crystal; symmetry; case; functional; remark; cell volume per atom [Å3/atom]; experiment
HgMgTe2; P3m1, No. 156; -; WC; -; 34.8; -
Al5Co2; P63/mmc, No. 194; -; DFT (r2SCAN); -; 13.4; volume 13.67 Å³/atom (diffraction)
Cd2SeTe; P3m1, No. 156; -; AM05; -; 31.1; -
rhombohedral perovskite KNbO3; -; (0001) biaxial strain, ε = +2%; DFT (LDA); -; 12.7; unstrained KNbO3 (P4mm): volume 12.98 Å³/atom (diffraction)
GeMo2Si7W2; P4mm, No. 99; (001) biaxial strain, ε = -2.4%; PET-OMat-S (machine-learned potential); -; 13.3; -
V2MoO6; P42/mnm; -; DFT (PBEsol); -; 9.9; -
hcp Li; P63/mmc, No. 194; -; optB88-vdW; -; 19.8; volume 21.34 Å³/atom (78 K, diffraction)
HfKLaO6Ti; F-43m, No. 216; under 6 GPa pressure; PET-OMAD-S (machine-learned potential); -; 12.3; -
CdPb2S2Se; P3m1, No. 156; -; DFT (PBE); -; 25.7; -
rhombohedral Bi; R-3m, No. 166; (0001) biaxial strain, ε = -0.5%; PET-OMat-S (machine-learned potential); -; 36.5; unstrained Bi (R-3m): volume 34.99 Å³/atom (4 K, diffraction)
H8HfLi2Zn; P-1, No. 2; under 5 GPa pressure; MACE-MPA-0 (machine-learned potential); -; 8.5; -
La2NiTiO6; Fm-3m; -; DFT (r2SCAN); not the ground state; 11.9; -
MnP2Ru; P21/m, No. 11; (100) biaxial strain, ε = -1.5%; DFT (PBEsol); -; 11.9; -
HfNi6Zr; P-6m2, No. 187; -; MACE-MPA-0 (machine-learned potential); -; 13.1; -
Al4SSe3; P3m1, No. 156; -; PBE+D3(BJ); -; 23.8; -
fluorite-type Al2Cu; -; (001) biaxial strain, ε = -3%; DFT (LDA); -; 14.8; unstrained Al2Cu (I4/mcm): volume 14.96 Å³/atom (diffraction)